## TlGaSi3As4 (space group C2/m)
r2SCAN+rVV10 results
formation energy per atom: -0.13 eV atom⁻¹

## Mg3NF3 (space group Pm-3m, No. 221)
r2SCAN meta-GGA results
formation energy per atom: -2.80 eV atom⁻¹

## hexagonal Li2O2 (space group P63/mmc)
r2SCAN meta-GGA results
formation energy per atom: -1.52 eV atom⁻¹
experiment: formation enthalpy = -151.9 kcal/mol (298 K)

## Sb2O3(OH) (space group P1, No. 1)
r2SCAN meta-GGA results
formation energy per atom: -1.30 eV atom⁻¹

## alpha-sodium hydroxide
r2SCAN+rVV10 results
formation energy per atom: -1.47 eV atom⁻¹
experiment: formation enthalpy = -425.61 kJ/mol (298.15 K)

## PbI2 (lead iodide) (space group P63/mmc, No. 194)
r2SCAN+rVV10 results
formation energy per atom: -0.65 eV atom⁻¹
experiment: PbI2 (P-3m1): formation enthalpy = -0.6063 eV/atom (standard enthalpy quoted from a thermochemical table)

## HfPdPb (space group P4/nmm)
r2SCAN+rVV10 results
formation energy per atom: -0.31 eV atom⁻¹

## Na3RhCl6 (space group P-31c)
r2SCAN meta-GGA results
formation energy per atom: -1.60 eV atom⁻¹
experiment: Na3RhCl6 (phase not stated): formation enthalpy = -1.6119 eV/atom